Simulation summary

compound; symmetry; case; experiment; theory; remark; cell volume per atom [Å³/atom]
maricite NaMnPO4; Pnma; -; volume 11.46 Å³/atom (diffraction); CHGNet 0.3.0 (machine-learned potential); not the ground state; 12.4
RuNi; R-3m; +1% (0001) biaxial strain; -; DFT (PBE); -; 12.7
GeSi2O6; C222; +1% (001) biaxial strain; -; rigid-ion Morse (force field); -; 15.0
ZrTiS2Se2; P3m1; -2% biaxial strain in the (0001) plane; -; optB88-vdW; -; 22.0
In4Al2P3As3; Pmm2; -2% (001) biaxial strain; -; DFT (PBEsol); -; 24.4
Li2AgBi; Fm-3m; -; Li2AgBi (F-43m): volume 19.10 Å³/atom (diffraction); DFT-LDA; -; 17.2
ordered CdAl0.5In1.5O4; R-3m; +3.6% (0001) biaxial strain; -; PET-MAD-S 1.6 (machine-learned potential); -; 13.5
HfCoGa5; P4/mmm; -; -; optB88-vdW; -; 16.4